First-principles data

HSE06@PBE run on Ga2TeSe [R3m] finished: theoretical energy gap = 0.7 eV [measured: GaTe0.5Se0.5 (alloy, monoclinic, C2/m): band gap 1.8 eV (nanostructure, photoluminescence)]
TPSS run on orthorhombic Ge2Si4W3 [Fmm2], (010)-plane biaxial strain: +1.6%, cell clamped out of plane (remark: doubtful) finished: near-Fermi-level density of states (DOS, window half-width ≈ 0.2 eV) = 0.139 states/eV per atom
HSE06@PBE run on BiSbTe3, nanosheet finished: theoretical energy gap = 1.1 eV
rev-vdW-DF2 run on trigonal HfSSe [P3m1], under uniaxial strain of -3% in the [0001] direction finished: V/N = 23 Å³ per atom